Computed values

formula, symmetry, case, functional, remark, result, expt.
RuHf, -, "slab cut parallel to the (110) plane, about 9 Å thick, with Al for the outermost Hf", PBE+SOC, -, DOS within ~0.2 eV of EF 0.534 states/eV per atom, -
MnNi2Ge2, Cmcm, "(001) surface, 5.0 Å film", PBEsol, -, workfunction 5.0 eV, -
PtSnSe, P213, -, HSE06, -, computed bandgap energy 0.8 eV, -
half-Heusler ScNiSb, F-43m, "(110) surface, 19.2 Å film", LDA, -, computed bandgap energy 0.2 eV, bulk ScNiSb (F-43m): band gap = 0.38 eV (Arrhenius fit of resistivity)
Mo2WTaSi8, Pmmm, -, LDA, -, DOS within ~0.4 eV of EF 0.222 states/eV per atom, -
AlGaInSb3, P1, "silicon-on-indium substitution (site 1 of 2), 1 in 4", PBE, -, computed HOMO-LUMO energy gap ΔEHL 0.000 eV, -
ordered Co2Hf0.5Zr0.5Si2, Cmmm, -, r2SCAN, -, computed bandgap energy 0.0 eV, -
CuAu-ordered GaP0.5As0.5, -, -, GFN1-xTB (tight binding), -, arithmetic mean of the Voigt and Reuss shear moduli 33.52 GPa; Young's modulus (Voigt–Reuss–Hill average) 85.38 GPa; elastic constant C11 114.3 GPa; elastic constant C12 28.74 GPa; elastic constant C13 46.20 GPa; elastic constant C33 95.02 GPa, -
wurtzite GaN, P63mc, "(10-10) surface, 5.5 Å film", HSE06@PBE, -, computed Eg^dir 3.191 eV, "bulk GaN (wurtzite, P63mc): band gap = 3.5 eV"
Sb2Se2Te, R-3m, "sheet, 1 layer", PBEsol+D3, -, VBM depth below vacuum 5.4 eV, -
Hf3Ge2, P4/mbm, "(100) surface, 3.5 Å film", LDA, -, computed bandgap energy 0.0 eV, "bulk Hf3Ge2 (P4/mbm): band gap = 0 eV (metallic, no gap)"
TiHfCN, I-4m2, "Bi substituting for Ti, 1 in 8", r2SCAN+rVV10, doubtful: it includes the strain energy of another functional's geometry, ΔE_sub 7.8 eV, -
LiAlO2, P41212, "(001) surface, 7.8 Å film", PBEsol, -, surface energy 1.7 J/m², -
lithium nitride (Li3N), P6/mmm, "platinum-on-lithium substitution (2-fold site), under +1% of biaxial strain in the (0001) plane, 1 in 24", PBEsol, -, lattice parameter a 3.645 Å; lattice parameter c 3.848 Å; average distance from the impurity site to the 2 nearest atoms 1.974 Å; volume change per atom 0.082 %, -
AuCuSn2, P-3m1, "(10-10) surface, 7.3 Å film", PBEsol, -, DOS within ~0.2 eV of EF 0.591 states/eV per atom, -
diyttrium carbide (Y2C), -, "slab cut parallel to the (11-20) plane, about 7 Å thick", r2SCAN+rVV10, -, workfunction 2.9 eV, -
actinium oxychloride (AcOCl), P4/nmm, -, r2SCAN, -, volume 22 Å³ per atom, volume = 21.31 Å³/atom (diffraction)
MgSrSe2, P4/mmm, "(110) surface, 5.9 Å film", PBEsol, -, surface energy 0.3 J/m², -
BiPtSb, R3, "indium-on-bismuth substitution (site 1 of 2), 25% In", r2SCAN, -, DOS within ~0.4 eV of EF 0.415 states/eV per atom, -
4H-silicon carbide, P6_3mc, "(10-10) surface, 10.7 Å film, hydrogen-capped", AM05, -, VBM depth below vacuum 4.9 eV, -
GaAlN2, Pmc21, "(010) surface, 5.4 Å film", PBEsol, -, VBM depth below vacuum 5.9 eV, -
RbNa3Mg4F12, Im-3m, -, PBE, doubtful, hole eff. mass (directional harmonic avg.) 3.402 mₑ, -
CoPd2Ni, Pmm2, "(110) surface, 6.4 Å film", PBEsol, -, average nearest-neighbor distance ⟨dNN⟩ 2.473 Å; film thickness measured between the outermost atomic centers 4.393 Å; shortest interatomic distance 2.427 Å, -
KO3Br, R3m, "(11-20) surface, 6.0 Å film", HSE06@PBE, -, computed bandgap energy 6.3 eV, -
t-lanthanum niobate, -, "(001) surface, 8.6 Å film", PBEsol, -, VBM depth below vacuum 6.9 eV, -
ordered W0.125Mo0.875N, P2/m, -, PET-OMAD-S (machine-learned potential), -, formation energy -0.6 eV/atom, -
Cd4LaNaP4, P2/m, "(100) surface, 14.0 Å film", PBE, doubtful: it includes the strain energy of another functional's geometry, surface energy 0.4 J/m², -
chalcopyrite CuBS2, -, "(110) surface, 5.3 Å film", LDA, -, VBM depth below vacuum 5.8 eV, -
ordered InP0.5As0.5, Pmn2_1, -, GFN1-xTB (tight binding), -, volume 27 Å³ per atom, -
Au2Ti, I4/mmm, "vanadium-on-titanium substitution, 1 in 9", PBEsol, -, ΔE_sub 1.4 eV, -
NiPdGeSi, Pmm2, "copper-on-nickel substitution, 25% Cu", LAK, -, DOS within ~0.4 eV of EF 0.352 states/eV per atom, -
LaAlGe, -, "(110) film, about 8 Å thick, with In for the outermost Al", PBEsol, -, DOS within ~0.2 eV of EF 0.504 states/eV per atom, -